DFT results

Task: estimate the PET-OMat-S (machine-learned potential) result for Sc<sub>2</sub>Ni<sub>2</sub>Ge<sub>3</sub> in Cmcm, no. 63 (-0.5% biaxial strain parallel to (001)).
Answer: V/N 15.9 A^3/atom

Task: estimate the r2SCAN result for BaPrAlO<sub>4</sub> in I4mm, no. 107 (remark: doubtful: the cell isn't fully relaxed).
Answer: V/N 13.3 A^3/atom

Task: estimate the PET-MAD-S 1.6 (machine-learned potential) result for CsBe4As3 in P4/mmm (+3% uniaxial strain along [001]).
Answer: V/N 19.1 A^3/atom

Q: What does PBEsol give for CaCu<sub>2</sub>O<sub>3</sub> in Pmmn, no. 59 (+0.5% biaxial strain parallel to (001))?
A: The V/N is 12.1 A^3/atom.

Task: estimate the HSE06 result for Co9AgCu2 in P-1.
Answer: V/N 12.6 A^3/atom

Q: What does PBEsol give for Nb<sub>6</sub>MoPd in I4/mmm, no. 139 (-1.5% biaxial strain parallel to (110))?
A: The V/N is 16.6 A^3/atom.

Task: estimate the r2SCAN result for CdPb<sub>2</sub>Sn<sub>3</sub>Te<sub>5</sub>Se in Cm, no. 8.
Answer: V/N 32.2 A^3/atom

Q: What does PBEsol give for NbCr<sub>5</sub>Mo<sub>6</sub> in Immm, no. 71?
A: The V/N is 13.8 A^3/atom.

Task: estimate the r2SCAN result for Pd<sub>2</sub>ZrPb<sub>3</sub> in Fmm2, no. 42.
Answer: V/N 22.4 A^3/atom

Task: estimate the rVV10 result for C<sub>6</sub>H<sub>4</sub>F<sub>4</sub>Br<sub>2</sub>N<sub>2</sub> in P-1, no. 2.
Answer: V/N 13.2 A^3/atom

Task: estimate the OFR2 result for H4CrO2Cl2 in C2/m (spins parallel) (remark: doubtful: the cell isn't fully relaxed).
Answer: V/N 12.4 A^3/atom

Task: estimate the PBEsol+U result for double perovskite Ba<sub>2</sub>UZnO<sub>6</sub>.
Answer: V/N 14.6 A^3/atom

Task: estimate the HSE06+D3 result for C<sub>6</sub>H<sub>4</sub>INO in P2<sub>1</sub>, no. 4.
Answer: V/N 13.6 A^3/atom

Q: What does optB88-vdW give for BaCaPH in P6<sub>3</sub>mc, no. 186?
A: The V/N is 26.9 A^3/atom.

Task: estimate the mBEEF result for Pd<sub>8</sub>Al in I4/mmm, no. 139 (at 6 gigapascals).
Answer: V/N 14.0 A^3/atom

Q: What does PET-OMAD-S+D3(BJ) (machine-learned potential) give for anorpiment (As2S3) in P-1?
A: The V/N is 21.3 A^3/atom.
As measured, it has a volume of 24.42 Å³/atom (diffraction).

Q: What does HSE06 give for ScPt<sub>5</sub>Sb in P4/mmm, no. 123?
A: The V/N is 17.2 A^3/atom.

Q: What does PBEsol give for AgLi<sub>2</sub>AsTe<sub>4</sub> in I-42m, no. 121?
A: The V/N is 29.2 A^3/atom.

Task: estimate the HSEsol result for BeHg<sub>3</sub>S<sub>4</sub> in P-43m, no. 215.
Answer: V/N 21.8 A^3/atom

Q: What does PBEsol give for V<sub>3</sub>Mo<sub>13</sub> in Amm2, no. 38?
A: The V/N is 14.9 A^3/atom.

Task: estimate the HSE06 result for Cd<sub>6</sub>S<sub>2</sub>SeTe<sub>3</sub> in P3m1, no. 156 (-0.8% biaxial strain parallel to (10-10)).
Answer: V/N 30.6 A^3/atom

Task: estimate the HSE06 result for cubic double perovskite lead scandium niobate.
Answer: V/N 13.4 A^3/atom

Task: estimate the PBEsol result for rock salt cadmium sulfide in Fm-3m, no. 225 (-3% biaxial strain parallel to (110)).
Answer: V/N 19.1 A^3/atom
Experimentally, unstrained CdS (F-43m) has a volume of 24.81 Å³/atom (diffraction).

Q: What does r2SCAN give for AuGaS<sub>2</sub> in I-42d, no. 122 (remark: doubtful: two programs disagree under PBEsol)?
A: The V/N is 21.1 A^3/atom.

Q: What does r2SCAN+rVV10 give for ZrCu<sub>2</sub>Sb in P6<sub>3</sub>/mmc, no. 194?
A: The V/N is 16.9 A^3/atom.

Q: What does LDA give for In<sub>5</sub>GaAs<sub>4</sub>Sb<sub>2</sub> in P3m1, no. 156?
A: The V/N is 28.7 A^3/atom.

Q: What does PET-OMat-S (machine-learned potential) give for Cs2PbZn2S4 in C2/m (-0.8% biaxial strain in the (001) plane)?
A: The V/N is 28.4 A^3/atom.

Task: estimate the r2SCAN result for CrV2NbN4 in I-4m2.
Answer: V/N 9.6 A^3/atom

Task: estimate the PBEsol result for Cu<sub>2</sub>CdSiSe<sub>2</sub>Te<sub>2</sub> in C2, no. 5 (under uniaxial strain of -2% in the [001] direction).
Answer: V/N 24.4 A^3/atom

Q: What does HSE06 give for GeSi<sub>5</sub> in C222, no. 21 (+1.5% biaxial strain parallel to (001))?
A: The V/N is 20.8 A^3/atom.

Q: What does PBEsol give for lead metavanadate (PbV<sub>2</sub>O<sub>6</sub>) in P-31m, no. 162?
A: The V/N is 12.5 A^3/atom.

Task: estimate the HSE06 result for In<sub>2</sub>B<sub>2</sub>NAs<sub>3</sub> in Amm2, no. 38 (remark: doubtful: it relaxed to a cell whose proportions differ from the given one's by over 8%).
Answer: V/N 18.7 A^3/atom